* ScTaO4 [Pc], -1% (010) biaxial strain: SevenNet-0 (machine-learned potential) mean atomic volume 11.0 Å^3/atom
* In3P2Sb [P3m1]: GGA-PBE mean atomic volume 29.6 Å^3/atom
* 2H-AlN, -1% uniaxial deformation along [0001]: MEAM (force field) mean atomic volume 10.4 Å^3/atom; vs expt.: unstrained AlN (P63mc): volume = 10.43 Å³/atom (diffraction)
* Mo [Im-3m]: r²SCAN mean atomic volume 15.7 Å^3/atom; vs expt.: volume = 15.57 Å³/atom (diffraction)
* CrFeAlSb [P2_1], -1% uniaxial deformation along [001]: PET-OMat-S (machine-learned potential) mean atomic volume 15.0 Å^3/atom
* rhombohedral LaAlO3 [R-3c]: PET-OMAD-S (machine-learned potential) mean atomic volume 11.0 Å^3/atom; vs expt.: volume = 11.05 Å³/atom (diffraction)
* HfNb3N4 [R-3m], at a pressure of 6 GPa: GGA-PBEsol mean atomic volume 10.5 Å^3/atom
* ZrTi2VC4 [Pmmm], -2.4% biaxial strain in the (001) plane: GFN1-xTB (tight binding) mean atomic volume 9.7 Å^3/atom